Calculated properties

Crystal	Space group	experimental value	Functional	Remark	Result
TlGeICl2	Cm	-	hybrid DFT (HSE06)	-	calculated least direct gap 1.15 eV; calculated band gap with spin-orbit coupling 1.12 eV; calculated least direct gap with spin-orbit coupling 1.12 eV
PbTcO4I	C2/m	-	hybrid DFT (HSE06)	-	calculated least direct gap 1.94 eV; calculated band gap with spin-orbit coupling 1.76 eV; calculated least direct gap with spin-orbit coupling 1.81 eV
LiY2TaO6	R3	-	hybrid DFT (HSE06)	-	calculated least direct gap 6.22 eV; calculated band gap with spin-orbit coupling 6.10 eV; calculated least direct gap with spin-orbit coupling 6.13 eV
PdTcBr6	C2/m	-	hybrid DFT (HSE06)	-	calculated least direct gap 1.77 eV
Ga(IO3)3	P6_3	band gap 3.94 eV (powder, optical measurement), optical gap 3.94 eV (at an unstated temperature, by optical measurement)	hybrid DFT (HSE06)	-	calculated least direct gap 4.96 eV; calculated band gap with spin-orbit coupling 4.84 eV; calculated least direct gap with spin-orbit coupling 4.89 eV
RbTl2SmBr6	R3	-	hybrid DFT (HSE06)	4f levels left out	calculated least direct gap 4.88 eV
MgGaAlO4	P4_122	-	DFT (r2SCAN)	-	calculated least direct gap 4.91 eV
AgRu3O12	R3c	-	hybrid DFT (HSE06)	-	calculated least direct gap 0.22 eV
AcCuUS5	C2/c	-	r2SCAN+rVV10	-	calculated least direct gap 0.57 eV; calculated band gap with spin-orbit coupling 0.33 eV
C22H24N4NiO8	P-1	-	hybrid DFT (HSE06)	-	calculated least direct gap 4.11 eV
NH4K5Zn4Sn5S17	I-4m2	-	hybrid DFT (HSE06)	-	calculated least direct gap 2.66 eV; calculated band gap with spin-orbit coupling 2.60 eV; calculated least direct gap with spin-orbit coupling 2.66 eV
Ba2Cu2Cm2Ti2O11	P4/mmm	-	r2SCAN+U	-	calculated least direct gap 0.91 eV; calculated band gap with spin-orbit coupling 0.31 eV
RbY2AgS4	Cmcm	-	hybrid DFT (HSE06)	-	calculated least direct gap 2.38 eV; calculated band gap with spin-orbit coupling 2.26 eV
CsLiCoSe2	I-4m2	-	r2SCAN+rVV10	-	calculated least direct gap 1.34 eV
C14H8Cl2N2O4	P-1	-	hybrid DFT (HSE06)	-	calculated least direct gap 2.24 eV; calculated band gap with spin-orbit coupling 2.20 eV
La4Ti3O12	R-3	optical gap 3.9 eV (at an unstated temperature, from a diffuse-reflectance Tauc plot, on a powder), band gap 3.9 eV (powder, diffuse reflectance)	hybrid DFT (HSE06)	-	calculated least direct gap 4.57 eV; calculated band gap with spin-orbit coupling 4.55 eV
FrLiMgPo2	I-4m2	-	hybrid DFT (HSE06)	-	calculated least direct gap 2.12 eV; calculated band gap with spin-orbit coupling 1.30 eV; calculated least direct gap with spin-orbit coupling 1.30 eV
Sr3MgTa2O9	P-3m1	-	hybrid DFT (HSE06)	-	calculated least direct gap 5.12 eV; calculated band gap with spin-orbit coupling 4.80 eV; calculated least direct gap with spin-orbit coupling 5.06 eV
KNaRuO4	P2_1/m	-	hybrid DFT (HSE06)	-	calculated least direct gap 2.64 eV
Ni2(SeO3)(SeO4)	Cm	-	r2SCAN+U+rVV10	-	calculated least direct gap 3.85 eV
Rb2CoBr2F2	C2/m	-	hybrid DFT (HSE06)	-	calculated least direct gap 4.71 eV
TiF4	I4/mmm	-	hybrid DFT (HSE06)	-	calculated least direct gap 5.05 eV; calculated band gap with spin-orbit coupling 5.01 eV
Na2MnSi2O6	Pnnm	-	hybrid DFT (HSE06)	-	calculated least direct gap 3.66 eV
Ca3Ni3PdO8	R-3m	-	hybrid DFT (HSE06)	-	calculated least direct gap 3.23 eV
C26H20N6O12	P-1	-	r2SCAN+rVV10	-	calculated least direct gap 2.09 eV
C6H4N2O10Zn	C2/c	-	hybrid DFT (HSE06)	-	calculated least direct gap 3.08 eV; calculated band gap with spin-orbit coupling 3.08 eV
CsCaSb	P4/nmm	-	hybrid DFT (HSE06)	-	calculated least direct gap 2.52 eV; calculated band gap with spin-orbit coupling 2.25 eV; calculated least direct gap with spin-orbit coupling 2.36 eV
Sr3CuMnO6	C2/c	-	hybrid DFT (HSE06)	-	calculated least direct gap 3.77 eV
Ba2Ti6O11N2	Cm	-	hybrid DFT (HSE06)	-	calculated least direct gap 3.55 eV; calculated band gap with spin-orbit coupling 3.51 eV
ScInTe3	Cmc21	-	hybrid DFT (HSE06)	-	calculated least direct gap 1.27 eV; calculated band gap with spin-orbit coupling 0.86 eV; calculated least direct gap with spin-orbit coupling 0.98 eV
Ba2WO5	Pnma	band gap 3.9 eV (powder, UV-vis diffuse reflectance)	hybrid DFT (HSE06)	-	calculated least direct gap 4.33 eV; calculated band gap with spin-orbit coupling 4.25 eV; calculated least direct gap with spin-orbit coupling 4.30 eV
ordered KBr0.2Cl0.8	R-3m	-	r2SCAN+rVV10	-	calculated least direct gap 5.21 eV